Calculated properties

MACE-MPA-0 (machine-learned potential) run on marcasite-type OsAs2 finished: volume per atom = 17.2 Å³ per atom [observed: volume = 16.82 Å³/atom (diffraction)]
DFT (PBE) run on SeO2 [P42/mnm] finished: volume per atom = 12.1 Å³ per atom [observed: SeO2 (P42/mbc): volume = 14.58 Å³/atom (139 K, diffraction)]
DFT (PBE) run on MoW4N5 [Cm], +2% uniaxial strain along [100] finished: volume per atom = 10.4 Å³ per atom
DFT (PBE) run on WZrC2 [Pmm2], -1% uniaxial strain along [001] finished: volume per atom = 11.9 Å³ per atom